Simulation summary

Crystal & Symmetry & System & Method & Remark & Result & measured \\
\hline
Co2BiSbO8 & Immm & - & mBEEF & doubtful: it includes the strain energy of another functional's geometry & formation energy -1.24 eV/atom & - \\
HfZrNi4 & F-43m & - & RPA@r2SCAN & - & formation energy -0.44 eV/atom & - \\
Sc-Zn compound Sc$_{2}$Zn & I4/mmm & - & r2SCAN meta-GGA & - & density of states within about 0.2 eV of the Fermi level 1.236 states/eV per atom; mean Fermi velocity 2.049 10⁵ m/s & - \\
CuBS$_{2}$ & P2$_{1}$ & - & DFT (PBEsol) & - & volume 15.2 Å³/atom & - \\
AlPGeS & P3m1 & in the unit cell of AlPSiS & r2SCAN+D3(BJ) & - & mean electron effective mass 0.47 m_e & - \\
AgTlO$_{2}$ (silver thallium oxide) & R$\bar{3}$m & +3.6% isotropic strain within the (11$\bar{2}$0) plane & SCAN & - & density of states within about 0.2 eV of the Fermi level 0.197 states/eV per atom; mean Fermi velocity 2.319 10⁵ m/s & - \\
MgBe3Ge4P8 & C2 & -2.25% biaxial strain in the (001) plane, other dimensions held & HSE06 hybrid DFT & doubtful: two programs disagree under PBEsol & energy relative to the unstrained cell 13.47 meV/atom & - \\
Ir-Co-Al compound Ir$_{2}$CoAl$_{3}$ & P4/mmm & - & DFT (PBEsol) & without LO-TO splitting & highest zone-center phonon frequency 434 cm-1 & - \\
Cs$_{4}$Ag$_{2}$PAs & Amm2 & +1.6% isotropic strain within the (100) plane & r2SCAN meta-GGA & - & hole mass (harmonic mean over directions) 1.288 m_e; energy relative to the unstrained cell 1.718 meV/atom; mean in-plane stress, positive in tension 0.495 GPa & - \\
Y$_{2}$TiNiSi$_{2}$ (yttrium titanium nickel silicide) & P$\bar{4}$m2 & - & r2SCAN meta-GGA & - & density of states within about 0.2 eV of the Fermi level 0.539 states/eV per atom; spin polarisation near the Fermi level 8.98 %; largest spin moment on one atom 0.520 μB & - \\
Ta-Ti-Mo-Pd compound TaTiMoPd & P4mm & [100]–[001] shear strain: +1.5% & PBEsol+DMFT & - & largest lasting moment of a d shell in the paramagnet 0.108 μB; largest instantaneous moment of a d shell 1.700 μB; mass enhancement of the quasiparticles 1.083 & - \\
Cu$_{2}$InAlS$_{2}$Se$_{2}$ & P1 & under 1.5 GPa & DFT (PBEsol) & - & hole mass (harmonic mean over directions) 0.390 m_e & - \\
La-Ni-Ga compound LaNi$_{2}$Ga & P6$_{3}$/mmc & - & r2SCAN meta-GGA & - & formation energy -0.51 eV/atom & - \\
SnHg$_{3}$S$_{4}$ (tin mercury sulfide) & P$\bar{4}$3m & - & rSCAN & - & hole mass (harmonic mean over directions) 0.953 m_e & - \\
InSb (indium antimonide) & Cmcm & -0.5% isotropic strain within the (010) plane & HSE06 hybrid DFT & - & computed band gap 0.00 eV & unstrained InSb (ZnS type, F-43m): band gap = 0.17 eV (298 K) \\
BiSeI & P21/m & - & DFT-LDA & doubtful: it relaxed to a cell whose proportions differ from the given one's by over 8% & bulk modulus 26 GPa & - \\
Sc-Co-Cu compound Sc$_{4}$CoCu$_{3}$ & P4/mmm & -2.4% isotropic strain within the (001) plane & DFT-LDA & - & computed band gap 0.00 eV & - \\
HfZrVTe$_{6}$ (hafnium zirconium vanadium telluride) & R3 & - & DFT-LDA & doubtful: it includes the strain energy of another functional's geometry & formation energy -0.63 eV/atom & - \\
MgV$_{2}$O$_{4}$ (magnesium vanadium oxide) & I4$_{1}$/amd & - & SevenNet-0 (machine-learned potential) & - & volume 11.2 Å³/atom & MgV2O4 (Fd-3m): volume = 10.66 Å³/atom (diffraction) \\
Cr$_{3}$Se$_{4}$ (chromium selenide) & P$\bar{1}$ & +3% isotropic strain within the (001) plane & DFT (PBEsol) & - & longest distance from Cr to its first shell of neighbours 2.634 Å; strain normal to the (001) plane -2.552 % & - \\
Nb-Mo compound Nb$_{2}$Mo$_{5}$ & C2/m & -1.5% isotropic strain within the (001) plane & r2SCAN meta-GGA & - & computed band gap 0.00 eV & - \\
InAl$_{4}$As$_{4}$Sb & I$\bar{4}$m2 & under 4 GPa & HSE06 hybrid DFT & - & computed band gap 1.70 eV & - \\
LuCr$_{4}$Cu$_{3}$O$_{12}$ (lutetium chromium copper oxide) & Im$\bar{3}$ & - & DFT (PBEsol) & - & lowest optical phonon at the zone centre (negative if imaginary) 63.44 cm⁻¹ & - \\
BaSrGe$_{2}$Se$_{4}$ & P2/m & in the unit cell of BaSrSn$_{2}$Se$_{4}$ & GLLB-SC & - & computed smallest direct gap 2.425 eV & - \\